Calculated properties

crystal  space group  case  functional  remark  result  measured
rhombohedral LaYAl2O6  R32  -  HSE06@PBE  -  calculated band gap E_g 6.68 eV  -
Rb2Sn2O5  P4/mmm  +2.4% uniaxial strain along [100]  PBE  -  calculated band gap E_g 0.00 eV  -
tetragonal ZnGeO2  P4mm  -  LDA  doubtful: it includes the strain energy of another functional's geometry  E_form -1.34 eV/atom  -
orthorhombic V2HfTa2C5  Immm  ε_biax = +0.8% in the (010) plane  PBEsol  doubtful: the k-mesh, or the interpolation on it, may be too coarse  density of states within about 0.2 eV of the Fermi energy 0.374 states/eV per atom  -
hexagonal ScPbPBr2  P-6m2  -  LDA  doubtful  hole effective mass (harmonic mean over directions) 1.226 m_0  -
rock-salt AgCl  -  -  GW (G0W0@LDA)  -  calculated band gap E_g 2.38 eV  band gap = 3.2 eV (rock-salt, 300 K, indirect)
Ge2ZrSnO6  R3m  at 9 GPa  LDA  -  calculated band gap E_g 2.27 eV  -
trigonal GeC  P3m1  -  PBEsol  -  total (electronic + ionic) dielectric constant 11.1  -
rhombohedral MgGeN2  R3m  under biaxial strain of +1.5% in the (0001) plane, other dimensions fixed  MACE-MPA-0 (machine-learned potential)  without LO-TO splitting  highest-frequency Γ mode without LO–TO splitting 765 cm-1  -
Ge  -  isolated sheet  WC  doubtful  density of states within about 0.2 eV of the Fermi energy 0.144 states/eV per atom  -
PtNi3Ge4  Pmc21  -  LDA  -  longest Ge–neighbour distance in the first coordination sphere 2.941 Å  -
trigonal GaB2N2As  P3m1  at 7.5 GPa  PBE  -  cell volume per atom 10.2 Å³ per atom  -
tetragonal HoOs2Sn2  I4/mmm  -  r2SCAN  -  density of states within about 0.2 eV of the Fermi energy 1.161 states/eV per atom; spin polarisation in the vicinity of the Fermi level -42.85 %; max. atomic spin moment m_s 3.752 Bohr magnetons  -
rhombohedral Ag3BiSe3  R3c  -  PBE  -  m_e* 0.39 m_0  -
orthorhombic HfScW2Mo2  Imm2  -  LDA  doubtful: it includes the strain energy of another functional's geometry  E_form -0.07 eV/atom  -
monoclinic ordered Hf0.5Zr0.5O2  C2/m  ε_biax = +1% in the (010) plane  LDA  -  calculated lowest direct band-gap energy E_dir 3.405 eV  -
orthorhombic KScHf2O6  Amm2  at 10 GPa  TPSS  -  calculated lowest direct band-gap energy E_dir 4.070 eV  -
cubic BaTiO3  Pm-3m  ε_biax = -3% in the (001) plane  MACE-MPA-0 (machine-learned potential)  without LO-TO splitting  highest-frequency Γ mode without LO–TO splitting 484 cm-1  unstrained BaTiO3 (P4mm): highest zone-centre phonon = 519 cm⁻¹ (polycrystal, Raman)
tetragonal NaAlTe2  I4/mcm  -  PBE  -  cell volume per atom 30.0 Å³ per atom  -
rhombohedral TiNbO4  R-3m  -  r2SCAN  -  magnetization M 0.17 μB/atom  -
rhombohedral ordered PbS0.5Se0.5  R-3m  -  PBE  without LO-TO splitting  highest-frequency Γ mode without LO–TO splitting 182 cm-1  -
trigonal W2Mo  P-3m1  -  PBE  -  density of states within about 0.2 eV of the Fermi energy 0.496 states/eV per atom; mean Fermi velocity ⟨v_F⟩ 7.901 10⁵ m/s  -
rock-salt ScN  Fm-3m  -  r2SCAN+SOC  without LO-TO splitting  highest-frequency Γ mode without LO–TO splitting 301 cm-1  ScN (Fm-3m): highest zone-centre phonon = 340.7 cm⁻¹ (film, spectroscopic ellipsometry)
trigonal ordered Sn0.125Ge0.25Si0.625  P3m1  ε_biax = -1.6% in the (0001) plane  revTPSS  -  cell volume per atom 21.3 Å³ per atom  -
hexagonal SrMnSi3O9  P-6c2  -  r2SCAN  -  max. atomic spin moment m_s 2.850 Bohr magnetons  -
hexagonal BN  P-6m2  ε_biax = +3% in the (0001) plane  rev-vdW-DF2  without LO-TO splitting  highest-frequency Γ mode without LO–TO splitting 1187 cm-1  unstrained BN (hexagonal, AA' stacking, P63/mmc): highest zone-centre phonon = 1367 cm⁻¹ (infrared spectroscopy)
orthorhombic NiAl2  Immm  under +1.2% shear between [010] and [001]  LAK  -  density of states within about 0.2 eV of the Fermi energy 0.264 states/eV per atom; mean Fermi velocity ⟨v_F⟩ 7.498 10⁵ m/s  -
orthorhombic Ta3Zr3Sb2  Pmm2  -  PET-OMat-S (machine-learned potential)  without LO-TO splitting  highest-frequency Γ mode without LO–TO splitting 248 cm-1  -
cubic HfO2  -  -  r2SCAN  -  total (electronic + ionic) dielectric constant 34.8  static permittivity = 22 (single crystal, 298 K, stabilized with 15% yttria)
monoclinic La2ScLuO6  Pm  -  PBE  -  E_form -3.49 eV/atom  -
tetragonal InAlAsSb  P-4m2  -  PBEsol+D3  -  calculated band gap E_g 0.00 eV  -
trigonal KZnLaH6  P3m1  -  r2SCAN+D3(BJ)-ATM  -  cell volume per atom 11.0 Å³ per atom  -